Calculated properties

DFT-PBEsol predicts that CaWO4 (space group I41/a) (+1.5% biaxial strain in the (001) plane) has a calculated E_gap of 4.1 eV.
HSE03 gives Sn₄AuCo (space group P4/mmm) a calculated E_gap of 0.0 eV.
r2SCAN+SOC predicts that Pd2InCu3 (space group P4/mmm) has an enthalpy of formation of -0.1 eV atom⁻¹.
DFT (r2SCAN) gives Mg₂NaRbP₂ (space group P4mm) a calculated E_gap of 1.7 eV.
PBE0-1/3 gives Y₄Ba₃O₉ (space group R3̄) a calculated minimum direct band gap of 6.452 eV. Experiment gives Y4Ba3O9 (R3) a band gap of 5.59 eV (powder, diffuse reflectance).
DFT-PBEsol predicts that CaF2 (space group P42/mnm) has a bulk modulus K of 70 GPa. Experimentally, CaF2 (fluorite, Fm-3m) has a bulk modulus of 81 GPa (isothermal, zero pressure).
DFT (r2SCAN) predicts that Ca₂BaP₂ (space group P3̄m1) (-1.5% [112̄0] uniaxial strain) has an E_strained − E_unstrained of 1.214 meV atom⁻¹ and a uniaxial stress (tension positive) of -0.836 GPa.
GFN1-xTB (tight binding) predicts that SnSi₄C₅ (space group I4̄m2) has a calculated minimum direct band gap of 2.148 eV.